First-principles data

With r2SCAN, we obtain for CsCuF6Ni [Imma, #74] a mass density of 4.67 g cm⁻³, a cohesive energy of the solid of 3.90 eV per atom and a density of states at the Fermi energy of 0.217 per eV per atom.
With HSE06, we obtain for CsScF4 [P4/mbm] a theoretical direct gap Eg^dir of 8.69 eV.
With PBEsol+DMFT at 600 K with U = 6 eV and J = 0.82 eV, paramagnetic, we obtain for YMnI [P-3m1] (u: 6.0, j: 0.82, double counting: following, kelvin: 600) a paramagnetic DMFT band gap of 0.0 eV, a DMFT mass enhancement of 2.8, a γ per formula unit (DMFT) of 7.8 mJ/(mol K²), a maximum persistent local magnetic moment along one axis in the paramagnetic state (DMFT) of 1.8 Bohr magnetons and a maximum DMFT instantaneous local moment √⟨m_z²⟩ of 2.80 Bohr magnetons.
With r2SCAN+rVV10, we obtain for Bi2MgO6 [P42/mnm] an average volume per atom of 12.6 Å^3/atom.
Calculations on B32 LiZn with PBE yield a formation energy from the elements of -0.22 eV per atom.
With r2SCAN, we obtain for AuGdSi [P63/mmc, #194] a bulk modulus B0 of 104 GPa.
With r2SCAN, we obtain for InO6Sr2Ta [R32, #155] a formation energy from the elements of -2.94 eV per atom.
Calculations on ordered Hf0.5Zr0.5I3 [P-62m, #189] with mBJ yield a mBJ-calculated energy gap Eg of 0.23 eV.
Calculations on Fe2MnOsPt2 [P4/mmm, #123] with PBE yield a formation energy from the elements of -0.17 eV per atom.
With PBE, we obtain for elemental gadolinium [P6/mmm, #191] a formation energy from the elements of 0.05 eV per atom.
Calculations on BeCo2O4 [Fd-3m, #227] with HSE06 yield a theoretical band gap of 4.07 eV.
With r2SCAN+U, we obtain for monoclinic brownmillerite BiFe2KO5 a theoretical direct gap Eg^dir of 2.97 eV. Experiment gives BiFe2KO5 (orthorhombic, brownmillerite family, Pna21) a band gap of 1.59 eV (direct).
Calculations on lead metagermanate [R-3, #148] with r2SCAN yield a formation energy from the elements of -1.59 eV per atom.
Calculations on cinnabar (mercury(II) sulfide) with r2SCAN+rVV10 yield a mass density of 8.11 g cm⁻³, an E_hull (compound itself excluded from the hull) of -158 meV/atom and a cohesive energy of the solid of 2.15 eV per atom. Measurements on it find a density of 8.1 g/cm³ (cinnabar). Measurements on HgS (phase not stated) find a cohesive energy of 2.03 eV per atom (heats of formation).
Calculations on MoS2Te2Zr [P3m1, #156] with r2SCAN yield a formation energy from the elements of -1.04 eV per atom.
Calculations on AlO6PSi [P1, #1] with r2SCAN yield a formation energy from the elements of -2.86 eV per atom.
Calculations on C4Mo3U [Pm-3n, #223] with PBE yield a mass density of 9.49 g cm⁻³, an E_hull (compound itself excluded from the hull) of 643 meV/atom, a cohesive energy of the solid of 6.66 eV per atom and a density of states at the Fermi energy of 0.66 per eV per atom.
With r2SCAN, we obtain for Sr2FeRuO6 [C2/m] a formation energy from the elements of -2.17 eV per atom.
Calculations on KTl [R3m, #160] with r2SCAN yield a highest magnetic moment on any atom of 0.04 Bohr magnetons, a μ0M of 0.02 T, an abs((N_↑ − N_↓)/(N_↑ + N_↓)) at EF of 26 % and a FM stabilisation energy against the most favourable competing order of 7 meV per magnetic atom.
Calculations on LaNi2Zn [R-3m, #166] with r2SCAN yield a theoretical band gap of 0.00 eV.
Calculations on CoNiP [Pnma] with r2SCAN yield a total magnetic moment per atom of 0.00 Bohr magnetons per atom.
Calculations on calcium dioxide [Pnma, #62] (start: HSE06) with GW (G₀W₀@HSE06) yield a theoretical band gap of 6.42 eV.
With r2SCAN, we obtain for CuGaTi [P63/mmc, #194] a total magnetic moment per atom of 0.00 Bohr magnetons per atom.
Calculations on TlAgTe2 [I-42d] (no spin) with r2SCAN+rVV10 yield a formation energy from the elements of -0.12 eV per atom. Experimentally, TlAgTe2 (I-4m2) has a formation enthalpy of -71.51 kJ/mol (298 K, EMF).